Simulation summary

| crystal | space group | case | theory | remark | result | lab value |
|---|---|---|---|---|---|---|
| TaMoS₂Se₂ | P3m1 | +3% biaxial strain in the (0001) plane | PBE+D3(BJ) | - | (0001) out-of-plane strain -0.847 % | - |
| cesium peroxide | Immm | +1% biaxial strain in the (100) plane | PET-MAD-S 1.6 (machine-learned potential) | - | atomic volume 26.5 Å3/atom | unstrained CsO (Immm): volume = 26.11 Å³/atom (diffraction) |
| Cr2FeCoO6 | R3 | +0.5% biaxial strain in the (11-20) plane | DFT (PBEsol) | - | net spin moment 1.06 μB/atom | - |
| NbVN₂ | P-6 | -1.5% biaxial strain in the (0001) plane | DFT (PBEsol) | - | (0001) out-of-plane strain 0.533 % | - |
| R8 germanium | - | -1.5% biaxial strain in the (11-20) plane | PET-OMat-S (machine-learned potential) | - | strain energy Es 3.360 meV/atom; mean in-plane stress σ∥ (positive = tensile) -1.687 GPa | - |
| VZrTiN₃ | P3m1 | - | PET-OMat-S (machine-learned potential) | - | formation energy from the elements -1.48 eV/atom | - |
| CrMoO₆ | P4mm | - | DFT (PBEsol) | - | lattice parameter along the a axis 5.063 Å; cell length c 4.191 Å; theoretical density 3.771 g/cc; mean nearest-neighbour (NN) spacing 1.710 Å | - |
| CrMn₂AlN | P4/mmm | - | DFT-LDA | - | electronic DOS in a window of about ±0.2 eV centered on the Fermi energy 0.962 states/eV per atom; electron spin polarization in an energy window around EF 6.30 %; largest local magnetic moment (spin contribution) 0.958 Bohr magnetons | - |
| Cu3Co2Ni | P4/mmm | - | SevenNet-l3i5 (machine-learned potential) | without LO-TO splitting | highest Γ-point phonon frequency 323 cm-1 | - |
| copper aluminum ditelluride | R-3m | - | rSCAN | - | electronic DOS in a window of about ±0.2 eV centered on the Fermi energy 0.398 states/eV per atom; average band velocity magnitude at EF 5.730 10⁵ m/s | - |
| Fe₃Co₅ | Pmm2 | - | MEAM (force field) | - | incompressibility 217 GPa | - |
| InCu₇O₄ | P2/m | at 4 GPa | CHGNet 0.3.0 (machine-learned potential) | doubtful: it relaxed to a cell whose proportions differ from the given one's by over 8% | atomic volume 13.0 Å3/atom | - |